First-principles data

tetragonal Al2 Ba1 O6 Zr1 in I-42m by SevenNet-0 (machine-learned potential) → average volume per atom 11.1 Å3/atom
cubic Pt3 V1 in Pm-3m by SevenNet-l3i5 (machine-learned potential) → average volume per atom 15.1 Å3/atom [measured: volume 14.49 Å³/atom (diffraction)]